{"compound": "MoSSe", "space_group": "P63mc", "system": "+1.6% biaxial strain in the (0001) plane", "method": "PBE0", "calculated bandgap [eV]": 1.86, "lab value": "MoSSe (P3m1): band gap 1.96 eV (film, 1 layer, 13 K, scanning tunnelling spectroscopy)"}
{"compound": "monoclinic gallium sesquioxide", "method": "MACE-MPA-0 (machine-learned potential)", "V/N [Å3/atom]": 10.9, "lab value": "volume 10.44 Å³/atom (273 K, diffraction)"}
{"compound": "germanium carbide (GeC)", "space_group": "P3m1, #156", "system": "under biaxial strain of -3% in the (0001) plane", "method": "r2SCAN meta-GGA", "V/N [Å3/atom]": 11.3}
{"compound": "NaGe2N3", "space_group": "Cmc2_1, #36", "system": "-2.25% [010] uniaxial strain, lateral dimensions fixed", "method": "HSE06@PBE", "calculated bandgap [eV]": 3.82}
{"compound": "platinum diphosphide (PtP2)", "space_group": "Pa-3, #205", "system": "constrained to the PtAs2 lattice", "method": "MACE-MPA-0 (machine-learned potential)", "G_VRH [GPa]": 83.37, "polycrystalline Young's modulus (Hill) [GPa]": 179.0, "elastic stiffness c11 [GPa]": 192.0, "elastic stiffness c12 [GPa]": 8.94, "elastic stiffness c44 [GPa]": 78.34, "Hill-averaged Poisson ratio": 0.074}
{"compound": "ZnPt2La", "space_group": "P6_3/mmc, #194", "method": "MACE-MPA-0 (machine-learned potential)", "E_form [eV atom⁻¹]": -0.93}
{"compound": "ZnCaO2", "space_group": "I4_1/amd, #141", "method": "DFT (PBEsol)", "remark": "without LO-TO splitting", "highest phonon wavenumber at q = 0 (without LO–TO splitting) [cm-1]": 512}
{"compound": "PbSc2La2Si", "space_group": "I4mm, #107", "method": "DFT (PBE)", "remark": "doubtful: it includes the strain energy of another functional's geometry", "E_form [eV atom⁻¹]": -0.54}
{"compound": "ordered BaHf0.5Zr0.5O3", "space_group": "P4/mmm, #123", "system": "under biaxial strain of -1.6% in the (110) plane", "method": "DFT (PBEsol)", "a-axis lattice constant [angstrom]": 4.154, "unit-cell edge length c [angstrom]": 8.197, "theoretical density [g cm⁻³]": 7.521, "mean nearest-neighbor separation [angstrom]": 2.227, "shortest bond length from Ba to its first coordination sphere [angstrom]": 2.897, "longest Ba–neighbour distance in the first coordination sphere [angstrom]": 2.977}
{"compound": "CsNaGeF6", "space_group": "F-43m, #216", "method": "HSE06@PBE", "calculated bandgap [eV]": 8.16}
{"compound": "ordered Hg0.5Cd0.5S0.5Te0.5", "space_group": "R3m, #160", "system": "ε_biax = +1.5% in the (10-10) plane, all other strains zero", "method": "DFT-LDA", "E(ε) − E(0) [meV atom⁻¹]": 4.670, "average in-plane normal stress (+ tensile, − compressive) [GPa]": 1.700}
{"compound": "Cu5Pt", "space_group": "R-3m, #166", "method": "MACE-MPA-0 (machine-learned potential)", "E_form [eV atom⁻¹]": 0.33}